Computed values

compound  symmetry  system  theory  remark  result  observed
hexagonal RbLiS  #187  -  PET-OMat-S+D3(BJ) (machine-learned potential)  -  mean lattice thermal conductivity at 300 K 3.350 W/(m K); lattice thermal conductivity across the c axis at 300 K 3.817 W/(m K); lattice thermal conductivity along the c axis at 300 K 2.417 W/(m K); mean lattice thermal conductivity at 300 K with a single isotope of each element 3.434 W/(m K)  -
orthorhombic ordered Mg$_{0.75}$Zn$_{0.25}$O  #65  at 6 GPa  r²SCAN  -  mean lattice thermal conductivity at 300 K 27.15 W/(m K); mean lattice thermal conductivity at 300 K with a single isotope of each element 28.64 W/(m K)  -
tetragonal MgZn$_{2}$O$_{3}$  #139  at 1.5 GPa  r²SCAN  -  mean lattice thermal conductivity at 300 K 16.12 W/(m K); lattice thermal conductivity across the c axis at 300 K 17.70 W/(m K); mean lattice thermal conductivity at 300 K with a single isotope of each element 16.39 W/(m K)  -
tetragonal GaAl$_{2}$N$_{3}$  #129  -  PET-OMAD-S (machine-learned potential)  -  mean lattice thermal conductivity at 300 K 19.29 W/(m K); lattice thermal conductivity across the c axis at 300 K 21.14 W/(m K); lattice thermal conductivity along the c axis at 300 K 15.60 W/(m K); mean lattice thermal conductivity at 300 K with a single isotope of each element 19.39 W/(m K)  -
orthorhombic AlOCl  #59  -  PET-OMat-S+D3(BJ) (machine-learned potential)  -  mean lattice thermal conductivity at 300 K 17.09 W/(m K); mean lattice thermal conductivity at 300 K with a single isotope of each element 17.58 W/(m K)  -
cubic C  #227  -1% uniaxial strain along [110]  PET-OMat-S (machine-learned potential)  -  mean lattice thermal conductivity at 300 K 2286 W/(m K); mean lattice thermal conductivity at 300 K with a single isotope of each element 3232 W/(m K)  unstrained C (Fd-3m): thermal conductivity 2200 W/(m K) (300 K)
tetragonal ordered CdSe$_{0.2}$Te$_{0.8}$  #82  -  GGA-PBEsol  doubtful  mean lattice thermal conductivity at 300 K 4.913 W/(m K); lattice thermal conductivity across the c axis at 300 K 4.941 W/(m K); lattice thermal conductivity along the c axis at 300 K 4.858 W/(m K); mean lattice thermal conductivity at 300 K with a single isotope of each element 4.965 W/(m K)  -
2H-WS$_{2}$  -  at 4 GPa  PET-OMat-S+D3(BJ) (machine-learned potential)  -  mean lattice thermal conductivity at 300 K 132.5 W/(m K); lattice thermal conductivity across the c axis at 300 K 194.1 W/(m K); lattice thermal conductivity along the c axis at 300 K 9.370 W/(m K); mean lattice thermal conductivity at 300 K with a single isotope of each element 188.3 W/(m K)  WS2 (P63/mmc) at ambient pressure: thermal conductivity 53 W/(m K) (bilayer), thermal conductivity 124 W/(m K) (in the basal plane, 295 K), thermal conductivity 1.7 W/(m K) (along c, 295 K)
rhombohedral ordered AlP$_{0.5}$Sb$_{0.5}$  #160  at 1 GPa  PET-MAD-S 1.6+D3(BJ) (machine-learned potential)  -  mean lattice thermal conductivity at 300 K 34.39 W/(m K); lattice thermal conductivity across the c axis at 300 K 37.05 W/(m K); lattice thermal conductivity along the c axis at 300 K 29.07 W/(m K); mean lattice thermal conductivity at 300 K with a single isotope of each element 35.01 W/(m K)  -
monoclinic ordered Al$_{0.5}$In$_{0.5}$VO$_{4}$  #12  -  GGA-PBEsol  -  mean lattice thermal conductivity at 300 K 10.64 W/(m K); mean lattice thermal conductivity at 300 K with a single isotope of each element 10.65 W/(m K)  -
InAlPSb  Pmm2  -  PET-MAD-S 1.6 (machine-learned potential)  -  mean lattice thermal conductivity at 300 K 19.29 W/(m K); mean lattice thermal conductivity at 300 K with a single isotope of each element 19.46 W/(m K)  -
cubic KNa$_{2}$Sb  #225  +0.8% biaxial strain in the (001) plane  PET-MAD-S 1.6 (machine-learned potential)  -  mean lattice thermal conductivity at 300 K 1.357 W/(m K); lattice thermal conductivity across the c axis at 300 K 1.349 W/(m K); lattice thermal conductivity along the c axis at 300 K 1.372 W/(m K); mean lattice thermal conductivity at 300 K with a single isotope of each element 1.359 W/(m K)  -